First-principles data

With r2SCAN+rVV10, we obtain for TaOs2Al (Fm-3m, cubic) a formation enthalpy of -0.67 eV/atom.

With MACE-MPA-0 (machine-learned potential), we obtain for SnGe (F-43m) (at 4 GPa) an average volume per atom of 26.9 Å3/atom.

Calculations on TiO2 (P3221) with PBEsol yield an average volume per atom of 19.7 Å3/atom. In the lab, TiO2 (P42/mnm) shows a volume of 10.41 Å³/atom (diffraction).

Calculations on Au2Cu (P6_3/mmc, hexagonal) with PET-OMAD-S (machine-learned potential) yield an average volume per atom of 15.3 Å3/atom.